Calculated properties

Task: estimate the RPBE result for GdNi in Cmcm, orthorhombic (remark: in its own antiferromagnetic order).
Answer: magnetic moment per atom 0.0 μB/atom
In experiments on it, the saturation moment per atom is 3.6 μB (orthorhombic CrB type, earlier magnetization measurement).

Q: What does RPBE give for B2 YMg in Pm-3m?
A: The a is 3.848 angstrom.
When it is measured, a = 3.789 Å (diffraction).

Q: What does PET-MAD (a learned potential that was trained on r²SCAN), at its own relaxed structure and not DFT's give for claudetite (arsenic trioxide) in P21/c, monoclinic?
A: The formation energy per atom is -1.3 eV atom⁻¹.
Measurements on it find a formation enthalpy of -639.7 kJ/mol (monoclinic, 298 K).

Task: estimate the SCAN result for A15 trimolybdenum silicide.
Answer: formation energy per atom -0.3 eV atom⁻¹
Experiment gives it a formation enthalpy of -125.2 kJ/mol (298 K, combustion calorimetry).

Task: estimate the BEEF-vdW result for WAl4 in Cm, monoclinic.
Answer: magnetic moment per atom 0.0 μB/atom

Task: estimate the GGA-PBEsol result for demicheleite-(Br) (BiSBr) in Pnma.
Answer: V/N 27 Å³/atom
Experimentally, it has a volume of 26.00 Å³/atom (diffraction).

Q: What does GGA-PBEsol give for KCu4AsS4 in P21, monoclinic?
A: The a is 6.424 angstrom, the b lattice parameter is 6.308 angstrom and the lattice constant c is 9.431 angstrom.

Q: What does HSE give for cassiterite (tin dioxide)?
A: The formation energy per atom is -1.7 eV atom⁻¹.
As measured, it has a formation enthalpy of -138.8 kcal/mol (rutile).

Task: estimate the HSE06+D3 result for tetragonal spinel manganese(II,III) oxide (remark: D3 may have made this false; the highest polar mode's).
Answer: TO phonon frequency at Γ 622 cm⁻¹

Q: What does LAK give for B2 HfCo in Pm-3m?
A: The formation energy per atom is -0.4 eV atom⁻¹.
When it is measured, the formation enthalpy is -85.6 kJ/mol (298 K, direct synthesis calorimetry).

Task: estimate the PBE, Reuss's bound, as under hydrostatic pressure result for layered lithium cobalt oxide in R-3m, rhombohedral.
Answer: bulk elastic modulus 142 GPa
When it is measured, the bulk modulus is 149 GPa (powder, high-pressure X-ray diffraction).

Task: estimate the GGA-PBE result for potassium dimolybdate (K2Mo2O7) in P-1, triclinic.
Answer: static dielectric constant ε0 12
As measured, K2Mo2O7 (P-1) has a static permittivity of 9.8 (ceramic, 298 K, microwave frequency, 94.1% dense, cold sintered at 120 C).

Task: estimate the SCAN result for cubic zirconium carbide.
Answer: bulk elastic modulus 230 GPa
As measured, it has a bulk modulus of 209 GPa (ultrasonic).

Task: estimate the HSE result for CsCu2I3 in Cmcm, orthorhombic.
Answer: computed Eg 3.5 eV

Q: What does HSEsol give for chalcopyrite silver gallium sulfide in I-42d, tetragonal (remark: of the electrons alone, at long wavelengths)?
A: The index of refraction is 2.43 and the Δn is 0.0486.
As measured, AgGaS2 (I-42d) has a refractive index of 2.4 (chalcopyrite) and a size of the birefringence of 0.053 (single crystal, negative (ne < no)).

Task: estimate the PBE+D3 result for chiolite Na5Al3F14.
Answer: a 7.042 angstrom and lattice constant c 10.451 angstrom
In the lab, Na5Al3F14 (P4/mnc) shows a = 7.02, c = 10.38 Å (K7_5).

Q: What does HSE give for o-terbium manganite (geometry optimized with r2SCAN) (remark: on the structure from r²SCAN, of the electrons alone, at long wavelengths)?
A: The index of refraction is 2.22 and the Δn is 0.0892.

Task: estimate the r²SCAN with independent particles and HSE06's gap result for tetragonal cadmium diphosphide (geometry optimized with r2SCAN).
Answer: clamped-ion dielectric permittivity ε(∞) 8.45
When CdP2 (tetragonal) is measured, the electronic permittivity is 8.1 (single crystal, in the basal plane, 300 K, infrared reflectivity oscillator fit).

Task: estimate the vdW-DF3-opt2 result for ferberite (iron tungstate) in P2/c, monoclinic.
Answer: formation energy per atom -2.0 eV atom⁻¹
Measurements on it find a formation enthalpy of -1.99 eV/atom (298 K).

Task: estimate the GGA-PBE result for C15 PrPt2.
Answer: a 7.838 angstrom
In the lab, it shows a = 7.709 Å.

Q: What does r²SCAN+D4 give for Li2In2SiSe6 in Cc?
A: The a is 12.698 angstrom, the b lattice parameter is 7.387 angstrom, the lattice constant c is 12.638 angstrom and the lattice parameter β is 109.90 deg.
In experiments on it, a = 12.621, b = 7.379, c = 12.58 Å (single crystal, 296 K, single-crystal diffraction, on the paper's own axes).

Task: estimate the HSE result for cesium arsenide (Cs3As) in P63cm, hexagonal.
Answer: computed direct band gap 0.51 eV

Task: estimate the r²SCAN+D3 result for α-copper gallium oxide.
Answer: formation energy per atom -1.5 eV atom⁻¹

Task: estimate the HSE result for YNiAl2 in Cmcm, orthorhombic.
Answer: a 4.009 angstrom, b lattice parameter 10.325 angstrom and lattice constant c 6.841 angstrom